Within SCAN, BaBe2P2 [I4/mmm, #139] is found to have a volume of 18 Å³ per atom.
Within DFT (PBEsol), ScFe4Au [F-43m, #216] is found to have a volume of 13 Å³ per atom.
Within rVV10, AtF3 [Cmcm, #63] is found to have a volume of 18 Å³ per atom.
Within MACE-MPA-0 (machine-learned potential), CdCu2ZnO4 [P-42m, #111] is found to have a volume of 12 Å³ per atom.
Within r2SCAN+D3(BJ), La4O [Pm-3m, #221] is found to have a volume of 27 Å³ per atom.
Al3NPSb [Cm] was studied in PET-OMAD-S (machine-learned potential), where its volume equals 18 Å³ per atom.
Within r2SCAN+D3(BJ), AcHgO6I [P312, #149] is found to have a volume of 16 Å³ per atom.
Within MACE-MPA-0+D3(BJ) (machine-learned potential), ε-InSe (+1.5% uniaxial strain along [11-20]) is found to have a volume of 30 Å³ per atom.
1T-VS2 [P-3m1, #164] (-1.2% uniaxial strain along [11-20]) was studied in DFT (LDA), where its volume equals 15 Å³ per atom.
Within rVV10, WSCl4 [P-1] is found to have a volume of 26 Å³ per atom. Measurements on it find a volume of 26.27 Å³/atom (diffraction).
Ca4Sn2TeSe5 [C2/m, #12] was studied in hybrid DFT (HSE06), where its volume equals 28 Å³ per atom.
Within DFT (r2SCAN), KCuO [I4/mmm, #139] is found to have a volume of 20 Å³ per atom. As measured, KCuO (I4/mmm) has a volume of 19.82 Å³/atom (diffraction).
Zr3BC3 [P4/mmm, #123] was studied in BLYP, where its volume equals 13 Å³ per atom.
Pt2S2SeTe [Pm, #6] was studied in rVV10, where its volume equals 21 Å³ per atom.
Within hybrid DFT (HSE06), Y3As2Bi [P-3m1, #164] is found to have a volume of 27 Å³ per atom.
Sc2AuAl3 [Pmm2, #25] was studied in DFT (PBEsol), where its volume equals 18 Å³ per atom.